Simulation summary

TaVO5 (I4mm); DFT (PBEsol); volume 17.0 Å³/atom [lab value: TaVO5 (Pnma): volume 16.19 Å³/atom (diffraction)]
CaRh₂P₂ (#139); SevenNet-0 (machine-learned potential); volume 16.1 Å³/atom
Mg₄CuGaO₆ (#10); DFT (PBEsol); volume 9.6 Å³/atom
NbVN₂ (#189); DFT (PBEsol); volume 9.6 Å³/atom
LaYGa₂O₆ (#123); revPBE; volume 11.9 Å³/atom
CeCdCuO4 (I4mm), +1% uniaxial strain along [110]; DFT (r2SCAN); volume 12.6 Å³/atom
Ge₅Si₇ (#156), uniaxial strain ε = -2% along [11̄00]; GFN1-xTB (tight binding); volume 22.7 Å³/atom
rock-salt VH (Fm-3m); SevenNet-0 (machine-learned potential); volume 7.7 Å³/atom